Formula; Space group; experiment; Method; Result
A15 vanadium-gallium; Pm-3n; -; vdW-DF2; spin moment of V 0.00 μB
nine-layer rhombohedral barium ruthenate; -; a = 5.748, c = 21.578 Å (9-layer polytype, synchrotron X-ray powder diffraction); SCAN; "lattice constant a 5.764 Å; lattice constant c 21.505 Å"